{"compound": "B8 magnesium telluride", "measured": "MgTe (P63mc): formation enthalpy = -208 kJ/mol (powder, tabulated experimental enthalpy)", "method": "r2SCAN", "E_form [eV/atom]": -1.00}
{"compound": "CuInGaO4", "space_group": "R3m", "method": "r2SCAN", "remark": "the magnetic order is undecided", "largest atomic magnetic moment [μ_B]": 0.69, "μ_0M_s [T]": 0.15, "magnitude of the spin polarisation P at the Fermi energy [%]": 92, "energy of the lowest non-ferromagnetic order relative to the ferromagnetic state [meV per magnetic atom]": 1}